Formula & Space group & System & Theory & Remark & Result & experimental value \\
\hline
TaNbP4 & Cm & (010) surface, 6.5 Å film & DFT-PBEsol & - & average nearest-neighbour interatomic distance 2.376 Å; geometric slab thickness excluding atomic radii 4.911 Å; minimum atomic pair distance r_min 2.169 Å & - \\
CrN3Ti2 & I4/mmm, No. 139 & - & PET-OMat-S (machine-learned potential) & - & GH 141.6 GPa; Hill-averaged Young's modulus 356.0 GPa; C11 456.4 GPa; C12 170.9 GPa; C13 125.2 GPa; C33 444.2 GPa & - \\
AgAu2Pt3 & Amm2, No. 38 & (010) slab, 6.9 Å film & BLYP & - & density of states within about 0.2 eV of the Fermi energy 0.658 states/eV per atom & - \\
GeSi3Ta2Ti2 & Pm, No. 6 & substitutional As impurity at the Ge site, 1 in 4 & DFT (r2SCAN) & - & density of states within about 0.4 eV of the Fermi energy 0.507 states/eV per atom & - \\
Na2PtAs2 & Cmcm & - & hybrid DFT (HSE06) & - & computed bandgap 0.00 eV & - \\
wurtzite AlSb & P6_3mc, No. 186 & (10-10) slab, 11.4 Å film & HSE06@PBE & - & computed minimum direct band gap 1.695 eV & bulk AlSb (F-43m): smallest direct gap = 2.32 eV \\
KMnS2 & C2/c, No. 15 & (001) slab, 4.9 Å film & DFT-PBE & - & maximum atom-resolved spin moment 3.422 Bohr magnetons & - \\
AlGaN2 & Pmc2_1, No. 26 & (010) slab, 5.4 Å film & DFT-PBEsol & - & surface energy σ 1.70 J m⁻² & - \\
Ge3Si7 & R3m, No. 160 & neutral Cu at an interstitial site, 30-atom cell & DFT-PBE & - & displacement d_max of the most displaced host atom 0.068 Å & - \\
Pt2Si & P31m & Sb substituting for Si (9-fold site), 1 in 9 & DFT-PBEsol & - & density of states within about 0.4 eV of the Fermi energy 0.153 states/eV per atom & - \\
MoNTi & I4_1md, No. 109 & (110) slab, 7.4 Å film & DFT-PBE & doubtful: it includes the strain energy of another functional's geometry & surface energy σ 2.68 J m⁻² & - \\
NRuW & P4/nmm, No. 129 & neutral N-site vacancy, 24-atom cell, from the pure elements & DFT (r2SCAN) & - & formation energy 0.58 eV & - \\
GeSiO4 & C2221 & (110) surface, 5.1 Å film & HSE06@PBE & - & computed minimum direct band gap 6.176 eV & - \\
Ni3IrGe2Si2 & I4mm & (100) surface, 11.6 Å film & DFT-PBE & - & surface energy σ 0.95 J m⁻² & - \\
AlMgPt2 & P2_1, No. 4 & - & DFT (r2SCAN) & - & formation enthalpy -0.95 eV atom⁻¹ & - \\
BGaP2 & P3m1, No. 156 & (11-20) slab, 5.3 Å film & HSE06@PBE & - & computed minimum direct band gap 1.090 eV & - \\
ZrSnS4 & P2/m & sheet, 2 layers & hybrid DFT (HSE06) & - & computed minimum direct band gap 1.787 eV & - \\
Cl6K2W & Fm-3m, No. 225 & - & PET-OMat-S (machine-learned potential) & - & volume 28.3 Å³ per atom & - \\
HfN2OSi & Cm, No. 8 & - & DFT-PBE & - & theoretical density 5.774 g/cm3; average nearest-neighbour interatomic distance 1.779 Å; lattice parameter a 5.521 Å; unit cell dimension b 9.858 Å; length of lattice vector c 5.373 Å; β (conventional cell) 99.72 degrees & - \\
scheelite-type CaO4Se & - & - & DFT-PBEsol & - & lattice parameter a 5.051 Å; length of lattice vector c 11.60 Å; theoretical density 4.108 g/cm3; average nearest-neighbour interatomic distance 1.793 Å; minimum atomic pair distance r_min 1.666 Å & a = 5.054, c = 11.678 Å (single crystal, single-crystal X-ray diffraction), density = 3.93 g/cm³ (tetragonal) \\
chalcopyrite As2CdSn & - & (110) slab, 4.3 Å film & PET-OMat-S (machine-learned potential) & - & surface energy σ 0.39 J m⁻² & - \\
HfSi4TiZr2 & Pm, No. 6 & substitutional Nb impurity at the Ti site, 1 in 4 & DFT (r2SCAN) & - & lattice parameter a 5.227 Å; unit cell dimension b 3.747 Å; length of lattice vector c 6.866 Å; mean dopant–neighbour distance over the 7 closest atoms 2.720 Å; relative variation of the volume per atom 0.050 % & - \\
CsCl-type CsBr & Pm-3m & (110) surface, 12.0 Å film & WC & doubtful: it includes the strain energy of another functional's geometry & surface energy σ 0.14 J m⁻² & - \\
RuCuAl4 & R-3m & (11-20) surface, 6.1 Å film & DFT-PBE & doubtful: it includes the strain energy of another functional's geometry & surface energy σ 1.48 J m⁻² & - \\
In2AlBP4 & Cm & - & DFT (r2SCAN) & - & θD from elastic constants 408.4 K & - \\
BrGe3I5 & P3m1, No. 156 & neutral I-site vacancy (site 2 of 5), 36-atom cell & rVV10 & - & cell spin magnetic moment 1 Bohr magnetons; maximum atom-resolved spin moment 0.185 Bohr magnetons & - \\
Cd2HgSeTe2 & P3m1, No. 156 & neutral Se-site vacancy, 24-atom cell & DFT (r2SCAN) & - & mean outward relaxation of the nearest neighbours around the defect -0.048 Å; displacement d_max of the most displaced host atom 0.790 Å & - \\
GaInTe2 & R-3m, No. 166 & (11-20) slab, 4.2 Å film & BLYP & - & computed minimum direct band gap 0.493 eV & - \\
LaRu3Si2 & P6/mmm & Ga substituting for Si, 25% Ga & DFT (LDA) & - & density of states within about 0.4 eV of the Fermi energy 0.922 states/eV per atom & - \\
BrCl3N4Zr4 & - & neutral Cl-site vacancy (site 1 of 2) in a sheet, 36-atom cell, from the pure elements & DFT-PBEsol & - & formation energy 4.09 eV & - \\
GeO2 & P6_322, No. 182 & - & DFT-PBEsol & - & volume 17.3 Å³ per atom & GeO2 (P42/mnm): volume = 9.26 Å³/atom (diffraction) \\
Ga2NP & R3m & (11-20) surface, 5.3 Å film & PBE+D4 & - & conduction band minimum below the vacuum level 4.45 eV & - \\